Task: estimate the LDA result for the (11-20) surface of B$_{3}$P$_{2}$As in P3m1 (9.8 Å thick film).
Answer: electron affinity 5.25 eV

Task: estimate the HSE06 result for the (100) surface of TaRhNiCu in I-4m2 (7.6 Å film).
Answer: density of states within about 0.2 eV of the Fermi level 0.541 states/eV per atom

Task: estimate the r2SCAN result for the (11-20) surface of MgYNi$_{2}$Ga$_{2}$ in P-3m1 (4.2 Å thick film).
Answer: mean distance to the nearest neighbour 2.446 Å, distance between the film's outermost nuclei 2.732 Å and shortest distance between two atoms 2.324 Å

Q: What does SG4 give for neutral interstitial antimony (Sb$_\text{i}$) in FeNiSb$_{6}$ in C2/m (32-atom cell, chemical potentials of the pure elements) (remark: doubtful: it includes the strain energy of another functional's geometry)?
A: The formation energy is 0.80 eV.

Q: What does r2SCAN give for Nb2AuC in R3m?
A: The volume is 15.0 Å³/atom.

Q: What does TPSSh give for vanadium at the silver position in wurtz-stannite Ag$_{2}$CdSiS$_{4}$ (1-in-8 replacement) (remark: doubtful: the moment doesn't fit the electron count, so bands are partly filled on this k-mesh)?
A: The calculated widest gap near the Fermi level is 0.484 eV, the calculated gap between filled and empty levels is 0.000 eV, the net spin moment of the cell is 3.75 μB and the largest spin moment on one atom is 2.795 μB.
Experiment gives undoped Ag2CdSiS4 (Pmn21) a band gap of 2.56 eV (powder, diffuse reflectance).

Q: What does r2SCAN+rVV10 give for neutral antisite cobalt on the platinum sublattice (CoPt) (site 2 of 5) in MoCoPt$_{14}$ in P4/mmm (simulation box of 32 atoms)?
A: The density of states within about 0.4 eV of the Fermi level is 1.014 states/eV per atom, the spin polarisation near the Fermi level is -4.68 %, the net spin moment of the cell is 10.5 μB and the largest spin moment on one atom is 2.350 μB.

Q: What does r2SCAN give for La$_{3}$Si$_{2}$CO$_{9}$F$_{3}$ in Amm2?
A: The volume is 13.2 Å³/atom.

Q: What does PET-MAD-S 1.6 (machine-learned potential) give for hafnium at the zirconium position (HfZr) (next to 2 N and 2 Ru) in Zr$_{4}$RuN$_{2}$ in Cmcm (1-in-16 replacement)?
A: The substitution energy is 0.03 eV.

Task: estimate the r2SCAN0 result for NaLi$_{2}$CrO$_{4}$ in I-42m.
Answer: calculated gap between filled and empty levels 3.298 eV and largest spin moment on one atom 0.902 μB

Q: What does HSE06 give for silicon at the gallium position (SiGa) (site 2 of 3) in Y$_{2}$IrPd$_{3}$Ga$_{4}$ in P-4m2 (1-in-12 replacement)?
A: The substitution energy is -0.06 eV.

Task: estimate the r2SCAN result for Mg4Zr4Pd3Pt5 in Cm.
Answer: calculated band gap 0.00 eV